Calculations on AlCo (P-6m2) with PET-OMat-S (machine-learned potential) yield a mean atomic volume of 12 Å^3/atom. With r2SCAN, we obtain for Ag (Fm-3m) a mean atomic volume of 17 Å^3/atom. When it is measured, the volume is 16.87 Å³/atom (diffraction).